Q: What does LDA give for CsKMoF6 (F-43m) (+2.4% [111] uniaxial strain)?
A: The magnetic moment is 0.22 μB per atom.

Task: estimate the PET-OMat-S (machine-learned potential) result for inverse spinel Mg2SnO4 (Imma).
Answer: bulk modulus 130 GPa

Q: What does MACE-MPA-0 (machine-learned potential) give for PbTiO3 (Amm2)?
A: The volume is 13.1 Å³ per atom.
Experimentally, PbTiO3 (P4mm) has a volume of 12.67 Å³/atom (158 K, diffraction).

Q: What does PBEsol give for BiAlO3 (R-3c)?
A: The density is 8.796 g/cm³, the mean distance to the nearest neighbour is 2.003 Å, the lattice constant a is 5.361 Å, the lattice constant c is 12.93 Å and the mean distance from the Bi site to its 3 nearest neighbours is 2.373 Å.
Experimentally, BiAlO3 (perovskite, R3c) has a density of 8.201 g/cm³ (from unit-cell volume).

Q: What does revPBE give for TiMoH (Amm2)?
A: The density of states within about 0.2 eV of the Fermi level is 0.668 states/eV per atom and the mean Fermi velocity is 4.069 10⁵ m/s.

Task: estimate the LAK result for a sheet of InTe.
Answer: ionization energy 5.62 eV

Task: estimate the PBEsol result for a sheet of In4Se3S.
Answer: formation energy -0.48 eV per atom

Task: estimate the PBEsol result for chalcopyrite ZnSnP2 (+3% [001] uniaxial strain, lateral dimensions fixed).
Answer: energy relative to the unstrained cell 6.519 meV/atom and uniaxial stress, positive in tension 3.210 GPa

Q: What does r²SCAN give for CdZnSSe (P3m1) (biaxial ε_∥ = +1.5%, (11-20) plane)?
A: The calculated smallest direct gap is 1.143 eV.
Experiment gives Cd0.5Zn0.5S0.5Se0.5 (wurtzite, P63mc) a band gap of 2.45 eV (film, 300 K, optical transmission).

Q: What does PET-OMAD-S (machine-learned potential) give for CdGeN2 (R3m) (biaxial ε_∥ = -1%, (0001) plane)?
A: The energy relative to the unstrained cell is 1.713 meV/atom and the mean in-plane stress, positive in tension is -2.041 GPa.

Task: estimate the SevenNet-l3i5 (machine-learned potential) result for SiO2 (P6222).
Answer: energy relative to the C2/c structure 2.14 meV/atom

Q: What does r²SCAN give for TaCrP8 (C2) (+1% biaxial strain in the (001) plane)?
A: The density of states within about 0.2 eV of the Fermi level is 0.243 states/eV per atom.

Q: What does rVV10 give for AsNiSe3 (C2/m) (4.5 GPa)?
A: The calculated band gap is 0.00 eV.

Q: What does GW (G0W0@PBEsol) give for AlBN2 (P3m1) (biaxial ε_∥ = -3%, (0001) plane)?
A: The calculated smallest direct gap is 6.158 eV.

Task: estimate the revPBE+D3(BJ) result for Se (P3121) (-2.25% biaxial strain in the (0001) plane, other dimensions held).
Answer: energy relative to the unstrained cell 4.127 meV/atom and mean in-plane stress, positive in tension -1.725 GPa

Task: estimate the LDA result for MoCrO5S (Pm) (biaxial ε_∥ = -1.5%, (001) plane) (remark: doubtful: it relaxed to a cell whose proportions differ from the given one's by over 8%).
Answer: energy relative to the unstrained cell 3.384 meV/atom and mean in-plane stress, positive in tension -2.390 GPa